First-principles data

Compound & Symmetry & measured & Method & Calculated band-gap energy [eV] \\
\hline
Sr₂BiNiO₆ & P2₁/c & - & HSE & 0.18 \\
SnGe₂S₃ & Pnma & - & HSE & 1.19 \\
Cs₃Ta₂As₄O₁₂Cl & P3̄ & - & HSE & 4.43 \\
crichtonite-type BaMn₃Ti₁₈O₃₈ & - & - & r2SCAN+U & 0.48 \\
Li4Ti5O12 & Imma & Li4Ti5O12 (alloy, Fd-3m): band gap = 3.14 eV (film, 295 K, spectroscopic ellipsometry) & HSE & 4.31 \\
NiPtSi₂ & Pmc2₁ & - & r²SCAN & 0.00 \\
Cs2CuAlCl6 & P-1 & - & HSE & 4.77 \\
GaTaN₂ & R3m & - & HSE & 0.64 \\
BaBeS₂ & I4̄2d & - & HSEsol & 2.85 \\
Os4ZnAl6Si & P1 & - & DD-r2SCANH with spin-orbit coupling & 0.94 \\
TlBiO₃ & Pna2₁ & - & r²SCAN & 1.86 \\
CuSn2S4 & P4332 & - & HSE & 0.41 \\
K2NiF4-type Ba₂ZrO₄ & - & - & HSE & 4.61 \\
In₄GeTe₃S & Pa3̄ & - & HSE & 1.38 \\
Hg(HF)₂(OH)F & P2₁/m & - & HSE & 4.57 \\
NaBeAlTe₃ & Cc & - & HSE & 3.12 \\
Al₅O₆(AsO₄) & P1̄ & - & HSE & 5.23 \\
LiCuZn₄In₂Te₈ & P4̄2m & - & r2SCAN+rVV10 & 1.28 \\
CdSiN₂ & Pna2₁ & - & an optimally tuned hybrid with spin-orbit coupling & 3.23 \\
MnFeCo2Ni2GaGe & P-4m2 & - & r²SCAN & 0.00 \\
NaLiCdSnS₄ & P2/c & - & HSE06+D3 & 2.27 \\
Hf₁₂C₈As₃ & P6₃/mcm & - & r²SCAN & 0.00 \\
LaNiO₃ & R3̄ & LaNiO3 (phase not stated): band gap = 0 eV (metallic, no gap) & HSE & 2.26 \\
Pb₃ZnTi₄O₁₂ & R3 & - & G0W0 with spin-orbit coupling & 3.76 \\